First-principles data

crystal	space group	system	method	remark	result	experimental value
Nb4Pt2In5	P2/m	-	PET-MAD-S 1.6 (machine-learned potential)	-	V/N 19 Å³/atom	-
Al4BAs5	I-4m2	using the Al4BP5 cell parameters	PBEsol	-	conduction-band effective mass 0.31 m0	-
SnBe3S3Se	Pmm2	-	r2SCAN	-	computed min. direct gap 1.013 eV	-
Ag5Se2Cl	C2/m	-	vdW-DF-C09	-	conduction-band effective mass 0.22 m0	-
Ca2AsN3	Cmc21	-	HSE06	-	computed min. direct gap 4.051 eV	-
BaSrCd2	R3m	using the BaSrZn2 cell parameters	HSEsol	-	computed band gap 0.0 eV	-
Au3Cu	Pm-3m	biaxially strained by +2% in the (110) plane	r2SCAN	doubtful	density of electronic states g(E) within roughly 0.2 eV on either side of the Fermi level 0.316 states/eV per atom; mean carrier speed at the Fermi energy 9.140 10⁵ m/s	-
Co2Pt2Cu3	C2/m	-	HSEsol	-	computed band gap 0.0 eV	-
Ir7Hg	Fm-3m	using the Ir7In cell parameters	SG4	-	Voigt–Reuss–Hill shear modulus 172.1 GPa; modulus of elasticity (Hill average) 444.5 GPa; second-order elastic constant C11 521.7 GPa; second-order elastic constant C12 271.6 GPa; second-order elastic constant C44 213.2 GPa; Poisson's ratio (Voigt–Reuss–Hill average) 0.291	-
GaAl5As6	Pmm2	at 1 GPa	PBEsol	without LO-TO splitting	highest phonon wavenumber at q = 0 (without LO–TO splitting) 383 cm^-1	-
KCuSe	P63/mmc	-	LDA	-	V/N 22 Å³/atom	volume = 24.06 Å³/atom (diffraction)
CsRb2MnO4	I-42m	at 0.5 GPa	PET-OMat-S (machine-learned potential)	-	V/N 22 Å³/atom	-